Computed values

PBEsol predicts that Co in Fm-3m has an elastic stiffness c12 of 199.0 GPa, an elastic stiffness c44 of 165.5 GPa, a maximum atom-resolved spin moment of 1.618 μB, a Poisson's ratio (Voigt–Reuss–Hill average) of 0.296, a longitudinal acoustic velocity (polycrystalline average) of 6.495 km/s and a v$_{t}$ (polycrystal) of 3.498 km/s. Measurements on it find a C12 of 160 GPa (298 K), a C44 of 92 GPa (298 K) and a Poisson's ratio of 0.337 (β (fcc), 298 K). Measurements on Co (P63/mmc) find a transverse speed of sound of 3000 m/s. Measurements on Co (cubic close-packed (fcc), nanocrystalline, Fm-3m) find an ordered moment of 1.8 μB (film, 21.6 nm, for Co, 300 K, SQUID magnetometry). Measurements on Co (fcc + hcp) find a longitudinal speed of sound of 5.749 km/s (polycrystal, cast, mixed 33% fcc and 67% hcp).

r²SCAN gives URhSb in No. 216 an elastic stiffness c12 of 88.05 GPa, an elastic stiffness c44 of 27.95 GPa, a maximum atom-resolved spin moment of 2.114 μB, a Poisson's ratio (Voigt–Reuss–Hill average) of 0.366, a longitudinal acoustic velocity (polycrystalline average) of 3.982 km/s and a v$_{t}$ (polycrystal) of 1.830 km/s.

r²SCAN predicts that VCd3 in Pm-3m (on the lattice of NbCd3) has an elastic stiffness c12 of 67.01 GPa, an elastic stiffness c44 of 42.33 GPa, a maximum atom-resolved spin moment of 2.694 μB, a Poisson's ratio (Voigt–Reuss–Hill average) of 0.344, a longitudinal acoustic velocity (polycrystalline average) of 3.665 km/s and a v$_{t}$ (polycrystal) of 1.786 km/s.

PBEsol predicts that TiAlCo2 in P4/mmm has an elastic stiffness c12 of 102.4 GPa, an elastic stiffness c13 of 148.3 GPa, an elastic stiffness c33 of 271.4 GPa, an elastic stiffness c44 of 113.0 GPa, a maximum atom-resolved spin moment of 0.372 μB and a Poisson's ratio (Voigt–Reuss–Hill average) of 0.291. In the lab, TiAlCo2 (Fm-3m) shows an ordered moment of 0.35 μB (for Co).

PBEsol gives UCoSb in No. 216 an elastic stiffness c12 of 64.95 GPa, an elastic stiffness c44 of 32.78 GPa, a maximum atom-resolved spin moment of 1.759 μB, a v$_{t}$ (polycrystal) of 2.143 km/s and a θ$_{D}$ from the mean sound velocity of 262.6 K.

PBEsol predicts that SrCoCuZn in No. 160 (using the SrPdCuZn cell parameters) has an elastic stiffness c12 of 37.59 GPa, an elastic stiffness c13 of 5.91 GPa, an elastic stiffness c33 of 77.82 GPa, an elastic stiffness c44 of 11.90 GPa, a maximum atom-resolved spin moment of 0.694 μB and a Poisson's ratio (Voigt–Reuss–Hill average) of 0.259.

vdW-DF2 gives CsCl-type PuSe an elastic stiffness c12 of 34.72 GPa, an elastic stiffness c44 of 20.51 GPa, a maximum atom-resolved spin moment of 5.673 μB, a Poisson's ratio (Voigt–Reuss–Hill average) of 0.309, a longitudinal acoustic velocity (polycrystalline average) of 2.981 km/s and a v$_{t}$ (polycrystal) of 1.568 km/s.

r²SCAN predicts that TiAgCo$_{2}$ in No. 123 (remark: doubtful) has an elastic stiffness c12 of 84.38 GPa, an elastic stiffness c13 of 127.6 GPa, an elastic stiffness c33 of 205.2 GPa, an elastic stiffness c44 of 133.2 GPa, a maximum atom-resolved spin moment of 1.100 μB and a Poisson's ratio (Voigt–Reuss–Hill average) of 0.255.

PBEsol gives MnAgGa2 in P4/mmm an elastic stiffness c12 of 46.27 GPa, an elastic stiffness c13 of 84.82 GPa, an elastic stiffness c33 of 149.2 GPa, an elastic stiffness c44 of 8.23 GPa, a maximum atom-resolved spin moment of 2.182 μB and a magnetocrystalline anisotropy energy (positive for an easy axis) of 0.066 meV/atom.

r²SCAN predicts that TiOsFeAl in No. 216 has an elastic stiffness c12 of 161.2 GPa, an elastic stiffness c44 of 96.26 GPa, a maximum atom-resolved spin moment of 1.406 μB, a Poisson's ratio (Voigt–Reuss–Hill average) of 0.321, a longitudinal acoustic velocity (polycrystalline average) of 5.654 km/s and a v$_{t}$ (polycrystal) of 2.901 km/s.

r²SCAN gives CrRu in No. 221 an elastic stiffness c12 of 202.1 GPa, an elastic stiffness c44 of 116.9 GPa, a maximum atom-resolved spin moment of 2.610 μB and a Poisson's ratio (Voigt–Reuss–Hill average) of 0.376.

PBEsol predicts that ScMnNS in P4/mmm has an elastic stiffness c12 of 81.33 GPa, an elastic stiffness c13 of 38.38 GPa, an elastic stiffness c33 of 229.2 GPa, an elastic stiffness c44 of 56.44 GPa, a maximum atom-resolved spin moment of 3.374 μB and a Poisson's ratio (Voigt–Reuss–Hill average) of 0.217.

PBEsol predicts that VCo$_{2}$Si in No. 225 has an elastic stiffness c12 of 219.3 GPa, an elastic stiffness c44 of 141.3 GPa, a maximum atom-resolved spin moment of 0.997 μB and a Poisson's ratio (Voigt–Reuss–Hill average) of 0.356.

LDA gives PuS in Pm-3m an elastic stiffness c12 of 75.62 GPa, an elastic stiffness c44 of 56.58 GPa, a maximum atom-resolved spin moment of 5.393 μB, a Poisson's ratio (Voigt–Reuss–Hill average) of 0.287, a longitudinal acoustic velocity (polycrystalline average) of 3.816 km/s and a v$_{t}$ (polycrystal) of 2.084 km/s.

PBEsol predicts that FeRh2Ga in P4/mmm has an elastic stiffness c12 of 199.9 GPa, an elastic stiffness c13 of 195.0 GPa, an elastic stiffness c33 of 290.2 GPa, an elastic stiffness c44 of 116.9 GPa, a maximum atom-resolved spin moment of 3.123 μB and a magnetocrystalline anisotropy energy (positive for an easy axis) of 0.014 meV/atom.

PBEsol gives Hf$_{2}$CrNi in No. 123 an elastic stiffness c12 of 118.8 GPa, an elastic stiffness c13 of 110.0 GPa, an elastic stiffness c33 of 227.9 GPa, an elastic stiffness c44 of 56.55 GPa, a maximum atom-resolved spin moment of 0.591 μB and a Poisson's ratio (Voigt–Reuss–Hill average) of 0.339.

r²SCAN gives MnZn in No. 123 an elastic stiffness c12 of 29.64 GPa, an elastic stiffness c13 of 86.63 GPa, an elastic stiffness c33 of 108.0 GPa, an elastic stiffness c44 of 84.96 GPa, a maximum atom-resolved spin moment of 3.877 μB and a Poisson's ratio (Voigt–Reuss–Hill average) of 0.290. In experiments on Mn0.50Zn0.50 (alloy, β1, CsCl type, Pm-3m), the ordered moment is 3.4 μB (for Mn, canted, total Mn moment, neutron diffraction).